{"formula": "ordered PbGeS0.5Te1.5", "sg": "R3m, no. 160", "case": "+3.6% biaxial strain in the (0001) plane", "xc": "DFT-LDA", "average volume per atom [Å³/atom]": 28.1}
{"formula": "ZrCu2Ni2Ga", "sg": "Imm2", "case": "-0.5% biaxial strain in the (001) plane", "xc": "HSE12", "average volume per atom [Å³/atom]": 13.3}
{"formula": "BaAg2SnS4", "sg": "I222", "xc": "r2SCAN meta-GGA", "average volume per atom [Å³/atom]": 25.4, "measured": "volume 24.78 Å³/atom (diffraction)"}
{"formula": "barium tin oxide Ba2Sn3O8", "sg": "C2/m, no. 12", "case": "-1.5% biaxial strain in the (001) plane", "xc": "DFT (PBEsol)", "average volume per atom [Å³/atom]": 15.8}
{"formula": "C2Br4S2", "sg": "P21/c", "xc": "rVV10", "average volume per atom [Å³/atom]": 24.5}
{"formula": "hafnium(IV) selenide", "sg": "P21/c, no. 14", "xc": "vdW-DF3-opt2", "average volume per atom [Å³/atom]": 22.8}
{"formula": "ordered In0.5Ga0.5P0.25Sb0.75", "sg": "Cm, no. 8", "case": "at 4.5 GPa", "xc": "DFT-LDA", "average volume per atom [Å³/atom]": 26.5}
{"formula": "ordered GaP0.2As0.6Sb0.2", "sg": "R3m, no. 160", "xc": "PET-OMat-S (machine-learned potential)", "average volume per atom [Å³/atom]": 24.4}
{"formula": "gallium aluminum phosphide GaAl2P3", "sg": "P3m1, no. 156", "case": "at 8 GPa", "xc": "PET-OMat-S (machine-learned potential)", "average volume per atom [Å³/atom]": 19.2}
{"formula": "intermetallic Hf3Ni6Zn2Ga", "sg": "Immm, no. 71", "xc": "MACE-MPA-0 (machine-learned potential)", "average volume per atom [Å³/atom]": 14.0}
{"formula": "Cd2Zn2S3Te", "sg": "P3m1", "xc": "MACE-MPA-0 (machine-learned potential)", "average volume per atom [Å³/atom]": 25.3}
{"formula": "InAsO4", "sg": "I41/amd", "xc": "DFT-LDA", "average volume per atom [Å³/atom]": 11.8}